How well do first-principles methods describe Ba3V2O8 (R-3m)?

Static dielectric constant. Calculations give 19.4 with r²SCAN and 18.6 with r2SCANh. Measurements give 13 (ceramic, at microwave frequency), 15.6 (polycrystal, microwave dielectric measurement) and 11 (ceramic, at microwave frequency).

Band gap. Calculations give 7.21 eV with DD-RSH-CAM with spin-orbit coupling, on the r2SCAN structure, 4.19 eV with r²SCAN, 6.15 eV with GW (G0W0@r2SCAN), 5.15 eV with r2SCANh, 3.73 eV with GGA-PBEsol, 3.71 eV with LDA, 3.82 eV with vdW-DF, 4.61 eV with TASK, on the r2SCAN structure, 4.80 eV with PBEsol-1/2, on the r2SCAN structure, 4.19 eV with r2SCAN+D3(BJ)-ATM+SOC, 3.70 eV with optB88-vdW, 6.16 eV with PBE0, 3.70 eV with GGA-PBE and 5.39 eV with HSE. In the lab it is 3.8 eV (powder, diffuse reflectance), 4.0 eV (optical gap, rhombohedral, fundamental absorption boundary, optical absorption) and 3.57 eV (optical gap, powder, diffuse reflectance edge).

Lattice constant a. Calculations give 5.806 Å with HSE, 5.78 Å with r2SCANh, 5.79 Å with r²SCAN, 5.74 Å with vdW-DF-cx, 5.933 Å with revPBE, 5.793 Å with optB88-vdW, 5.945 Å with vdW-DF2, 5.652 Å with LDA, 5.767 Å with r2SCAN0, 5.736 Å with GGA-PBEsol, 5.72 Å with HSE06+D3, 5.855 Å with GGA-PBE, 5.801 Å with PBE0 and 5.75 Å with r2SCAN+rVV10. In the lab it is 5.762 Å (diffraction), 5.762 Å (Sr3(PO4)2 type, single crystal, X-ray diffraction) and 5.78 Å (single crystal, 298 K).